How well do first-principles methods describe TlBr2 (Pnna)?

Volume: calculated: r2SCAN+rVV10 35.2 Å³/atom; optB86b-vdW 35.63 Å³/atom; HSE 39.58 Å³/atom; HSE06+D3 36.4 Å³/atom | experiment: 36.14 Å³/atom (diffraction)